Simulation summary

## NaTl [Fd-3m]
DFT (PBE) results
volume per atom: 28.3 Å³ per atom
lab value: volume 25.97 Å³/atom (diffraction)

## K2Ba2S3 [I213]
DFT (r2SCAN) results
volume per atom: 30.4 Å³ per atom

## Cs7Ag2Cl10 [I-4m2]
r2SCAN+rVV10 results
volume per atom: 31.8 Å³ per atom

## RuSi4P4 [P1]
r2SCAN+rVV10 results
volume per atom: 16.7 Å³ per atom

## Cs4SrMnS4 [I222]
DFT (PBE) results
volume per atom: 37.4 Å³ per atom

## V3MnOs2Be2 [C2]
DFT (r2SCAN) results
volume per atom: 12.0 Å³ per atom

## CrSn2 [C2/c], treated as non-magnetic
DFT (PBE) results
volume per atom: 19.6 Å³ per atom
lab value: CrSn2 (Fddd): volume 19.68 Å³/atom (diffraction)

## PtBS3 [R-3]
DFT (r2SCAN) results
volume per atom: 17.7 Å³ per atom